Simulation summary

| Compound | Symmetry | experiment | Theory | Result |
|---|---|---|---|---|
| Sc5Al3 | P4/mmm | - | r²SCAN | formation energy per atom -0.35 eV atom⁻¹ |
| MgCu2Ge | Cmcm | - | r²SCAN | plasma frequency 5.64 eV; √⟨v_F²⟩ 7.39 ×10⁵ m/s; resistivity–mean free path product (ρλ) 12.3 ×10⁻¹⁶ Ω m²; lowest Drude plasma frequency 5.25 eV; maximum plasma frequency 6.25 eV; ρ × λ (best axis) 10.9 ×10⁻¹⁶ Ω m² |
| TiV4Ga | Cmmm | - | r²SCAN | Ti 3d partial density of states at the Fermi level per eV per Ti atom 0.31; V 3d partial density of states at the Fermi level per eV per V atom 0.70; Ga 4s partial density of states at the Fermi level per eV per Ga atom 0.036; Ga 4p partial density of states at the Fermi level per eV per Ga atom 0.23 |
| HfZr2Co | Pnma | - | r²SCAN | Hf 5d partial density of states at the Fermi level per eV per Hf atom 1.06; Zr 4d partial density of states at the Fermi level per eV per Zr atom 1.14; Co 3d partial density of states at the Fermi level per eV per Co atom 0.69 |
| Sc3RhGaAl2Sn2 | Amm2 | - | r²SCAN | electron occupation of the 3d subshell per scandium atom 1.9; occupied Sc 3d band centre relative to E_F -2.15 eV; electron occupation of the 4d subshell per rhodium atom 8.4; occupied Rh 4d band centre relative to E_F -3.18 eV; electron occupation of the 4s subshell per gallium atom 1.1; occupied Ga 4s band centre relative to E_F -7.26 eV |
| LaSiP3 | Pna2_1 | - | r²SCAN | volume 22.1 Å³ per atom |
| La5In4Ga | P4/mmm | - | r²SCAN | average net Bader charge per La atom 1.19 e; average net Bader charge per In atom -1.17 e; average net Bader charge per Ga atom -1.27 e |
| Ca2Pd7P4 | Pmn2_1 | - | r²SCAN | average net Bader charge per Ca atom 1.45 e; average net Bader charge per Pd atom -0.21 e; average net Bader charge per P atom -0.35 e |
| HgGeTe | P3m1 | - | r²SCAN+rVV10 | B_0 24 GPa |
| Rb2Tl2Se2S | C2/m | - | r²SCAN+rVV10 | minimum Tl–S interatomic distance 2.64 Å; minimum Tl–Se interatomic distance 2.87 Å; minimum Rb–S interatomic distance 3.28 Å |
| Rb3H3P2O8 | C2/m | - | r²SCAN with spin–orbit coupling | spin-splitting energy ΔE (VB) 0.00 meV; spin-splitting parameter α of the valence band 0.00 eV Å; conduction-band spin splitting 0.00 meV; spin-splitting coefficient α for conduction electrons 0.00 eV Å |
| NbMnCo4 | F-43m | - | r²SCAN | plasma frequency 3.64 eV; √⟨v_F²⟩ 2.73 ×10⁵ m/s; resistivity–mean free path product (ρλ) 11.1 ×10⁻¹⁶ Ω m²; spin polarization of the current 24 % |
| C2H14N2O6P2 | P2_1/c | - | r²SCAN+rVV10 | hole mass 4° off the a-axis 3.8 mₑ; effective hole mass along a direction tilted 4° from the normal to the a–b plane 10 mₑ; hole eff. mass (b direction) 44 mₑ |
| zircon-type lutetium vanadate | I4_1/amd | band gap = 3.79 eV (normal-incidence reflectance maximum) | GW (G0W0 from r²SCAN) | calculated min. direct gap 5.14 eV; quasi-particle pole strength at the valence band top 0.75; QP renormalization factor Z_CBM 0.76; calculated band gap with SOC 5.12 eV; calculated smallest same-k valence-to-conduction gap with SOC 5.14 eV |
| YGa4 | Imma | - | r²SCAN | reflectance at 450 nm 71 %; reflectance at 550 nm 73 %; reflectance at 633 nm 73 %; reflectance at 650 nm 73 % |
| MnAu7In2Sb2 | I4/mmm | - | HSE06 | calculated energy band gap 0.00 eV |
| Ba2Zn2Ga3 | C2/m | - | r²SCAN | average QTAIM atomic volume of Ba 31.0 Å³; average QTAIM atomic volume of Zn 24.4 Å³; average QTAIM atomic volume of Ga 25.5 Å³ |
| La8SiTe4S3 | R-3m | - | r²SCAN+rVV10 | average net Bader charge per La atom 1.53 e; average net Bader charge per Si atom -2.01 e; average net Bader charge per Te atom -1.35 e; average net Bader charge per S atom -1.60 e |
| MgNiZn | I4mm | - | r²SCAN | formation energy per atom -0.15 eV atom⁻¹ |
| Ag4TeS | C2/c | - | HSE06 | calculated energy band gap 0.00 eV |
| Zn2Al2Sn | I4/mmm | - | r²SCAN | absolute value of eQV_zz/h at the aluminum nucleus 2.56 MHz; maximum aluminum nuclear quadrupole resonance (NQR) frequency 0.767 MHz |
| Co2PdTe3 | P2_1/m | - | r²SCAN+rVV10 | average net Bader charge per Co atom 0.29 e; average net Bader charge per Pd atom -0.20 e; average net Bader charge per Te atom -0.13 e |
| Mn3TeS8 | R-3m | - | r²SCAN+rVV10 | C11 133 GPa; C12 32.1 GPa; C13 13.3 GPa; C33 36.3 GPa; C44 7.7 GPa; C14 1.9 GPa |
| MgTi3Pd12 | P4/mmm | - | r²SCAN | C11 241 GPa; C12 152 GPa; C13 143 GPa; C33 236 GPa; C44 103 GPa; C66 110 GPa |